## SrMgPd2 in R-3m
DFT-PBEsol results
remark: without LO-TO splitting
highest Γ-point phonon frequency: 291 cm⁻¹

## CsRbSe in No. 216
BEEF-vdW results
remark: without LO-TO splitting
highest Γ-point phonon frequency: 85 cm⁻¹

## ZrRuNiGa in No. 216
BEEF-vdW results
formation enthalpy: -0.50 eV/atom

## KYSe2 in No. 12
TM results
cell volume per atom: 28.8 A^3/atom

## InAl5P6 in No. 146
DFT-HSE06 results
crystal density: 2.832 g/cc
average distance from each atom to its closest neighbor: 2.381 angstrom
lattice parameter a: 6.776 angstrom
c: 19.27 angstrom
average of the 4 shortest interatomic distances from the Al site: 2.377 angstrom

## InCu in No. 194, pressurized to 20 GPa
DFT-PBEsol results
cell volume per atom: 15.6 A^3/atom

## Zr3TiAu4Al4 in C2/m
DFT-r2SCAN results
density of states within about 0.4 eV of the Fermi energy: 0.586 states/eV per atom
electron spin polarization in an energy window around EF: -8.54 %
Γ-point frequency of the computational cell's topmost phonon branch: 342.9 cm⁻¹
maximum site-projected spin moment: 0.965 μ_B

## gamma′-TiNi3
MS-PBEl results
cell volume per atom: 11.4 A^3/atom
lab value: TiNi3 (P63/mmc): volume 11.67 Å³/atom (diffraction)

## Cs2SrCdCl6 in No. 225
PBEsol+D3 results
electron effective mass m*: 0.38 m0

## BaMgTe2 in No. 123
DFT-r2SCAN results
cell volume per atom: 36.7 A^3/atom

## Ga2Sc2AlN5 in R3m, at 9 GPa
DFT-r2SCAN results
lowest optical-branch frequency at the BZ center (negative for an imaginary mode): 113.5 cm⁻¹
average high-frequency dielectric constant: 7.762
n_avg (long-wavelength limit, mean over directions): 2.786

## Cu2ZnHfSe4 in No. 82
DFT-r2SCAN results
formation enthalpy: -0.75 eV/atom

## ordered In0.25Al0.75Se in No. 186, pressurized to 1.5 GPa
r²SCAN+D3(BJ) results
cell volume per atom: 24.8 A^3/atom

## potassium dititanate (K2Ti2O5) in No. 12
DFT-r2SCAN results
remark: without LO-TO splitting
highest Γ-point phonon frequency: 908 cm⁻¹

## Y3PtAl3Sn2 in No. 189
DFT-HSE06 results
formation enthalpy: -0.92 eV/atom

## Al2Si2O7 in No. 12
DFT-HSE06 results
crystal density: 3.448 g/cc
average distance from each atom to its closest neighbor: 1.665 angstrom
lattice parameter a: 5.940 angstrom
cell length b: 7.999 angstrom
c: 4.627 angstrom
∠(a, c) of the conventional cell: 103.3 deg
lab value: Al2Si2O7 (metakaolinite): density 2.6 g/cm³ (298 K)

## Sn2ZnN in No. 12
PET-MAD-S 1.6 (machine-learned potential) results
Hill shear modulus: 17.05 GPa
VRH-averaged elastic modulus E: 47.09 GPa
isotropic Poisson ratio (VRH): 0.381
speed of sound (longitudinal, polycrystalline): 3.485 km s⁻¹
polycrystalline shear wave velocity: 1.527 km s⁻¹
Debye temperature from elastic constants: 195.9 K

## Na2HgTe2 in No. 11
DFT-PBEsol results
density of states within about 0.2 eV of the Fermi energy: 0.283 states/eV per atom

## Na2YScSe2S2 in No. 10
RS-DDH results
computed band-gap energy: 2.97 eV

## ZrW2S6 in No. 12
optB88-vdW results
formation enthalpy: -1.15 eV/atom

## CsAsF6 in R-3m
DFT-PBEsol results
Hill shear modulus: 4.62 GPa
VRH-averaged elastic modulus E: 12.09 GPa
isotropic Poisson ratio (VRH): 0.310
speed of sound (longitudinal, polycrystalline): 2.135 km s⁻¹
polycrystalline shear wave velocity: 1.121 km s⁻¹

## Cs5AgO2Te in No. 123
MACE-MPA-0 (machine-learned potential) results
bulk elastic modulus: 19 GPa

## CoCu2 in No. 189
EAM (force field) results
bulk elastic modulus: 129 GPa

## HfRuNiSi2 in No. 119
PET-OMat-S (machine-learned potential) results
second-order elastic constant C44: 78.95 GPa
isotropic Poisson ratio (VRH): 0.311
speed of sound (longitudinal, polycrystalline): 5.707 km s⁻¹
polycrystalline shear wave velocity: 2.990 km s⁻¹
Debye temperature from elastic constants: 408.3 K

## ordered NaIn0.5Ga0.5Se2 in No. 82
PET-OMAD-S (machine-learned potential) results
formation enthalpy: -0.79 eV/atom

## Ba2Sr3LaCa6 in No. 107
PET-OMat-S (machine-learned potential) results
remark: doubtful: the cell and its end members may not have kept one structure
enthalpy of mixing ΔH_mix from the P4/mmm end members BaSr2Ca3 and BaLa2Ca3: 11.38 meV atom⁻¹

## Zr3C2 in No. 167
DFT-PBEsol results
intrinsic resistivity at 300 K: 48.4 μΩ cm

## AgCuGa2Te3S in No. 8
DFT-r2SCAN results
remark: doubtful: the gap is so narrow that the bands may be crossed or inverted
computed direct band gap: 0.099 eV

## Li6YLuAs4 in C2/m, +2% biaxial strain in the (100) plane
DFT-r2SCAN results
strain energy Es: 6.315 meV atom⁻¹
mean in-plane stress σ∥ (positive = tensile): 2.850 GPa

## Cd5SSe3Te in R3m, at 4 GPa
DFT-HSE06 results
computed direct band gap: 0.925 eV

## ZnScZr2 in No. 99
DFT (LDA) results
density of states within about 0.2 eV of the Fermi energy: 1.028 states/eV per atom
mean Fermi speed: 2.074 10⁵ m/s

## Nb3Pd in No. 223
PET-OMAD-S (machine-learned potential) results
speed of sound (longitudinal, polycrystalline): 5.322 km s⁻¹
polycrystalline shear wave velocity: 2.685 km s⁻¹
Debye temperature from elastic constants: 349.2 K